Pt$_{2}$RuNb (No. 123); HISS+SOC; V/N: 14.8 Å^3/atom
AlY$_{3}$O (No. 221); MS2; electronic density of states near the Fermi level (within about 0.2 eV): 0.591 states/eV per atom
Ga$_{2}$Cu$_{3}$Ag (No. 156), same cell size and shape as AgCu$_{3}$Al$_{2}$; hybrid DFT (HSE06); electronic density of states near the Fermi level (within about 0.2 eV): 0.233 states/eV per atom
TaTlKCsSe$_{4}$ (No. 23); DFT (PBEsol); E$_{form}$: -0.91 eV atom⁻¹
InBSb$_{2}$ (No. 115), uniaxial strain ∥ [100]: +2%; DFT (r2SCAN); electronic density of states near the Fermi level (within about 0.2 eV): 0.088 states/eV per atom; energy difference ΔE with respect to the unstrained lattice: 2.631 meV atom⁻¹; uniaxial stress σ (positive in tension): 1.534 GPa
BaMoPO6 (P312); DFT (r2SCAN) (remark: not the ground state); E$_{form}$: -2.42 eV atom⁻¹
BaPbO3 (Imma); DFT (r2SCAN); V/N: 15.8 Å^3/atom; vs experiment: volume = 15.44 Å³/atom (diffraction)
Sr$_{3}$Ca$_{3}$As$_{4}$P$_{2}$ (No. 189); hybrid DFT (HSE06); calculated lowest direct bandgap: 1.504 eV
Co2FePd5 (I4/mmm); WC; electronic density of states near the Fermi level (within about 0.2 eV): 0.974 states/eV per atom; spin polarization near E$_{F}$: -71.66 %; largest single-site spin moment (m$_{max}$): 3.236 μB
LiAg$_{2}$Sb (No. 194); DFT (r2SCAN); theoretical density: 7.041 g/cc; mean nearest-neighbour distance: 2.757 Å; unit-cell edge length a: 4.732 Å; unit-cell edge length c: 8.377 Å; mean interatomic distance between silver and its 11 nearest neighbouring atoms: 3.018 Å
beta-PbO$_{2}$ (No. 136), (100) plane strained biaxially by +2.4%; vdW-DF3-opt1 (remark: without LO-TO splitting); highest-frequency Γ mode without LO–TO splitting: 591 cm-1; vs experiment: unstrained PbO2 (P42/mnm): highest zone-centre phonon = 653 cm⁻¹ (Raman)
Ag3Si (Cmmm); DFT (r2SCAN); V/N: 16.7 Å^3/atom
AlIrOsZr (No. 216); DFT (r2SCAN); theoretical density: 13.28 g/cc; mean nearest-neighbour distance: 2.729 Å; unit-cell edge length a: 6.303 Å; average distance from the Zr site to its 8 nearest neighbors: 2.729 Å
AuSr$_{2}$Sb (No. 225); DFT (r2SCAN); unit-cell edge length a: 7.882 Å; theoretical density: 6.699 g/cc; mean nearest-neighbour distance: 3.413 Å
Al$_{3}$Ru$_{4}$Ge (No. 229); LAK; V/N: 13.6 Å^3/atom
NbPdGe (P63mc); hybrid DFT (HSE06); electronic density of states near the Fermi level (within about 0.2 eV): 0.389 states/eV per atom
In$_{2}$CuAgS$_{2}$Te$_{2}$ (No. 5); HISS; calculated lowest direct bandgap: 1.413 eV
RhRuZrMg (No. 99); DFT (r2SCAN); electronic density of states near the Fermi level (within about 0.2 eV): 0.404 states/eV per atom; average Fermi velocity: 5.695 10⁵ m/s; direction-averaged ω$_{p}$: 4.979 eV; Drude plasma frequency for light polarized in the basal plane: 4.836 eV; ħω_p,c: 5.252 eV; mean ρ$_{0}$ × λ over crystal directions: 12.80 10⁻¹⁶ Ω m²
Ag$_{3}$Ru (No. 187); DFT (PBEsol); electronic density of states near the Fermi level (within about 0.2 eV): 0.772 states/eV per atom; spin polarization near E$_{F}$: 3.34 %; G$_{H}$: 51.47 GPa; Hill-averaged Young's modulus: 139.1 GPa; elastic stiffness c11: 258.1 GPa; elastic stiffness c12: 140.5 GPa
A15 V$_{3}$Ge; DFT (LDA); V/N: 12.7 Å^3/atom; vs experiment: volume = 13.48 Å³/atom (diffraction)
Nb$_{2}$TaN$_{3}$ (No. 186); DFT (PBEsol); V/N: 12.8 Å^3/atom
ZrSeTe (No. 12); rVV10 (remark: without LO-TO splitting); highest-frequency Γ mode without LO–TO splitting: 222 cm-1
MgTiO3 (C2/m); DFT (r2SCAN); average distance from the Ti site to its 4 nearest neighbors: 1.825 Å
NiInSb (No. 216); hybrid DFT (HSE06); electronic density of states near the Fermi level (within about 0.2 eV): 0.269 states/eV per atom; average Fermi velocity: 9.267 10⁵ m/s